Simulation summary

PtCuAg<sub>4</sub> (space group C2/m); PET-OMAD-S (machine-learned potential); energy of formation: 0.05 eV per atom
OsSi (space group Pm-3m), Ru substituting for Os, 1 in 16; MACE-MPA-0 (machine-learned potential); substitution energy: -0.59 eV
CdO (cadmium oxide), slab cut parallel to the (101) plane, about 10 Å thick, with Hg for the outermost Cd; LDA; ionization potential: 6.23 eV
La<sub>2</sub>AuGe(110) slab (space group P4/mmm), 10.3 Å film; PBEsol (remark: doubtful); density of states within about 0.2 eV of the Fermi level: 0.815 states/eV per atom
MgV<sub>4</sub>GaC<sub>2</sub> (space group P-6m2); PET-OMAD-S (machine-learned potential); shear modulus (Hill average): 87.78 GPa; Young's modulus (Hill average): 217.2 GPa; elastic constant C11: 258.5 GPa; elastic constant C12: 82.39 GPa; elastic constant C13: 78.28 GPa; elastic constant C33: 245.4 GPa
Sr<sub>2</sub>Pd<sub>3</sub> (space group C2/c), Ca-for-Sr substitution (Ca<sub>Sr</sub>), 1 in 12; PBEsol; density of states within about 0.4 eV of the Fermi level: 0.325 states/eV per atom
WMoAs2Br2 (space group P3m1), S substituting for Br (next to 3 Mo), 1 in 8; r2SCAN+D3(BJ); lattice constant a: 3.285 Å; lattice constant c: 12.99 Å; mean distance from the doped site to its 3 nearest neighbours: 2.374 Å; change in volume per atom: -1.045 %
SnTaNbO<sub>6</sub> (space group Cm); mBEEF; mean electron mass: 1.08 electron masses
CsCOF<sub>3</sub> (cesium trifluoromethoxide) (space group P2<sub>1</sub>/c), neutral vacancy on the F sublattice (V<sub>F</sub>) (4-fold site), 24-atom cell; HSE06 (remark: doubtful: a label or description may not fit the structure that was computed); mean outward shift of the defect site's first shell of neighbours: -0.114 Å
Pt<sub>2</sub>Sn<sub>3</sub>(10-11) slab (space group R-3c), 11.1 Å film; HSE06 (remark: doubtful); density of states within about 0.2 eV of the Fermi level: 0.418 states/eV per atom
AgInTe2 (space group I-42d), S substituting for Te, 1 in 16; r2SCAN; substitution energy: -0.25 eV
MnGe<sub>2</sub> (space group I4/mcm); HSE06; computed band gap: 0.00 eV
CuMnBiSe3 (space group P21/m), (001) surface, 16.5 Å film; r2SCAN+rVV10 (remark: not the ground state); electron affinity: 5.01 eV
CaSb<sub>2</sub>O<sub>4</sub> (space group C2/m), atomically thin sheet, 1 layer; r2SCAN+rVV10; hole mass (harmonic mean over directions): 0.920 m_e
TaVMoC<sub>2</sub> (space group R3m), neutral antisite vanadium on the Mo sublattice, 35-atom cell; r2SCAN; mean outward shift of the defect site's first shell of neighbours: -0.040 Å; largest shift of a host atom: 0.041 Å
RuFeP<sub>2</sub> (space group Pmc2<sub>1</sub>); PBEsol; lattice constant a: 3.045 Å; lattice constant b: 5.962 Å; lattice constant c: 5.296 Å
CaLa<sub>5</sub>S<sub>8</sub> (space group I-4), neutral vacancy on the S sublattice (V<sub>S</sub>) (site 1 of 2), 28-atom cell; optPBE-vdW; density of states within about 0.4 eV of the Fermi level: 0.631 states/eV per atom
Cu<sub>2</sub>CdIn<sub>2</sub>Se<sub>5</sub> (space group P1); r2SCAN; computed gap between filled and empty levels: 0.000 eV
TiS<sub>3</sub> (titanium trisulfide) (space group P2<sub>1</sub>/m); HSE06; computed widest gap near the Fermi level: 1.086 eV; computed gap between filled and empty levels: 1.086 eV [expt.: band gap = 1.07 eV (optical absorption)]
SrAuP(11-20) slab (space group P-6m2), 4.3 Å film; HSE06 (remark: doubtful: it includes the strain energy of another functional's geometry); surface energy: 0.81 J/m²
Ge<sub>2</sub>Si<sub>3</sub>(110) slab (space group C2/c), 14.0 Å film, hydrogen-capped; HSE06; electron affinity: 3.39 eV
Mg<sub>6</sub>SSe<sub>5</sub> (space group C2/m), Sb-for-S substitution (Sb<sub>S</sub>), 1 in 4; r2SCAN; lattice constant a: 6.704 Å; lattice constant b: 11.53 Å; lattice constant c: 6.705 Å; mean distance from the doped site to its 6 nearest neighbours: 2.858 Å; change in volume per atom: 2.046 %
Ti<sub>2</sub>Mo<sub>3</sub>Si<sub>4</sub>(010) slab (space group P2<sub>1</sub>/c), 13.2 Å film; PBEsol; work function: 4.10 eV
Zr<sub>3</sub>O<sub>2</sub>, slab cut parallel to the (10-11) plane, about 12 Å thick, with Hf for the outermost Zr; HSE06 (remark: doubtful: this k-mesh is coarse for a metal); work function: 2.94 eV